tetragonal YC2 (space group I4/mmm) (-1% biaxial strain in the (001) plane) was studied in HISS, where its volume equals 13.5 Å³ per atom. In experiments on unstrained YC2 (I4/mmm), the volume is 13.95 Å³/atom (diffraction).
trigonal GeSiCSn (space group P3m1, No. 156) was studied in GGA-PBEsol, where its volume equals 18.3 Å³ per atom.
Within PET-OMat-S (machine-learned potential), rhombohedral ordered Ga0.5Al0.5Bi (space group R3m, No. 160) is found to have a volume of 33.8 Å³ per atom.
Within HSE06+D3(BJ), trigonal Mo3S3Se2Te (space group P3m1, No. 156) (uniaxial strain ∥ [1-100]: +0.8%) is found to have a volume of 18.4 Å³ per atom.
Within HSE, HfFe5 (space group F-43m) is found to have a volume of 13.9 Å³ per atom.
monoclinic W3TaN4 (space group Pm, No. 6) was studied in PET-MAD-S 1.6 (machine-learned potential), where its volume equals 12.1 Å³ per atom.
Within rev-vdW-DF2, tetragonal HfNi4 (space group I4/m, No. 87) is found to have a volume of 12.4 Å³ per atom.
WMoCoAl (space group F-43m) was studied in GGA-PBEsol, where its volume equals 13.8 Å³ per atom.
monoclinic BaAg2SiS2Te2 (space group C2, No. 5) was studied in PET-MAD-S 1.6 (machine-learned potential), where its volume equals 27.7 Å³ per atom.
Within GGA-PBEsol, Sc2S3 (space group R-3c) is found to have a volume of 20.6 Å³ per atom.
Within rVV10, trigonal hafnium molybdate (space group P-3m1, No. 164) ((0001)-plane biaxial strain: -3.6%) is found to have a volume of 16.3 Å³ per atom.
trigonal ZrTiSe2Te2 (space group P3m1, No. 156) (uniaxial strain ∥ [11-20]: +0.5%) was studied in HSE06+D3(BJ), where its volume equals 24.3 Å³ per atom.